First-principles data

We ran SevenNet-l3i5 (machine-learned potential) on AlO$_6$TiY$_2$ [#123] and found that its bulk modulus is 204 GPa.
When CSi$_3$ [#156] (-1% biaxial strain in the (0001) plane) is calculated with GFN1-xTB (tight binding), the density of states within about 0.2 eV of the Fermi level is 0.146 states/eV per atom, the energy relative to the unstrained cell is 2.472 meV/atom and the mean in-plane stress, positive in tension is -2.262 GPa.
When α-tin(II) sulfide (-1.2% biaxial strain in the (100) plane) is calculated with rVV10 (remark: without LO-TO splitting), the highest zone-center phonon frequency is 264 cm-1.
We ran PET-MAD-S 1.6 (machine-learned potential) on AgSe [#216] and found that its bulk modulus is 59 GPa.
We ran HSE06 hybrid DFT on tetragonal PTO and found that its computed smallest direct gap is 3.556 eV.
We ran PBEsol+D3(BJ) on 2H-indium(III) arsenide and found that its volume is 27.3 Å³/atom. Experimentally, InAs (F-43m) has a volume of 27.79 Å³/atom (diffraction).
When tellurium-I is calculated with r2SCAN meta-GGA, the volume is 35.7 Å³/atom. In the lab, it shows a volume of 33.99 Å³/atom (diffraction).
When Al$_2$GeSiY$_2$ [#12] is calculated with DFT (PBE), the lattice constant a is 15.50 Å, the lattice constant b is 4.036 Å, the lattice constant c is 10.40 Å, the density is 4.576 g/cm³, the mean distance to the nearest neighbour is 2.769 Å and the β of the conventional cell is 132.1 °.
When BaNb$_2$O$_6$Sn [#123] (-3% biaxial strain in the (001) plane) is calculated with PW91, the density of states within about 0.2 eV of the Fermi level is 0.302 states/eV per atom.
We ran GW (G₀W₀@PBE) on Al$_2$GaInO$_6$ [#146] and found that its computed smallest direct gap is 5.031 eV.
We ran MACE-MPA-0 (machine-learned potential) on SrPt2As2 [P4/nmm] (+3% biaxial strain in the (001) plane, other dimensions held) and found that its energy relative to the unstrained cell is 18.53 meV/atom and its mean in-plane stress, positive in tension is 4.471 GPa.
When Cd3InAlO6 [R3m] is calculated with SevenNet-l3i5 (machine-learned potential), the lowest optical phonon at the zone centre (negative if imaginary) is 30.15 cm⁻¹.